Computed values

formula  symmetry  system  functional  remark  result  experimental value
TiMoHfO9  P4mm  on the lattice of TiMoIrO9  HISS  -  density of electronic states g(E) within roughly 0.4 eV on either side of the Fermi level 0.060 states/eV per atom; degree of spin polarisation around EF -97.62 %; largest on-site spin moment 1.746 μ_B  -
L12 TiPd₃  -  (111) in-plane biaxial strain of -2%  DFT (PBEsol)  -  density of electronic states g(E) within roughly 0.2 eV on either side of the Fermi level 0.521 states/eV per atom; mean Fermi velocity ⟨vF⟩ 2.200 10⁵ m/s; elastic strain energy 16.74 meV/atom; average in-plane stress (σxx + σyy)/2 (tensile > 0) -9.571 GPa  -
tetragonal Na₂La₂SbCl₅  I4/mmm  at 1 gigapascals  N12  -  computed direct band gap 0.243 eV  -
monoclinic Al₂W₂O₇  C2/m  at 10 gigapascals  hybrid DFT (HSE06)  doubtful  computed direct band gap 0.613 eV  -
RbCdInI4Br2  C2  -1.5% biaxial strain in the (001) plane  DFT (PBEsol)  -  elastic strain energy 1.434 meV/atom; average in-plane stress (σxx + σyy)/2 (tensile > 0) -0.353 GPa  -
alpha-cristobalite SiO₂  -  -  WC  -  mean atomic volume 15.0 Å³ per atom  volume 14.27 Å³/atom (diffraction)
monoclinic ordered PtSn₀.₅Ge₀.₅Se  P2₁  ε_biax = -4.5% in the (001) plane, all other strains zero  DFT (r2SCAN)  -  elastic strain energy 89.61 meV/atom; average in-plane stress (σxx + σyy)/2 (tensile > 0) -17.83 GPa  -
Nb2Br7Cl  Cm  -  TASK  -  computed energy gap 1.31 eV  -
Sc2YS  R-3m  -  DFT (PBEsol)  -  heat of formation -0.97 eV atom⁻¹  -
HfPd2  I4/mmm  -  PET-OMat-S (machine-learned potential)  -  mean atomic volume 17.1 Å³ per atom  -
cubic Hf₃SbN  Pm-3m  -  r2SCAN+rVV10  -  density of electronic states g(E) within roughly 0.2 eV on either side of the Fermi level 1.257 states/eV per atom  -
tetragonal Mg₃SnSe₄  I-42m  -  DFT (PBEsol)  -  mean atomic volume 28.7 Å³ per atom  -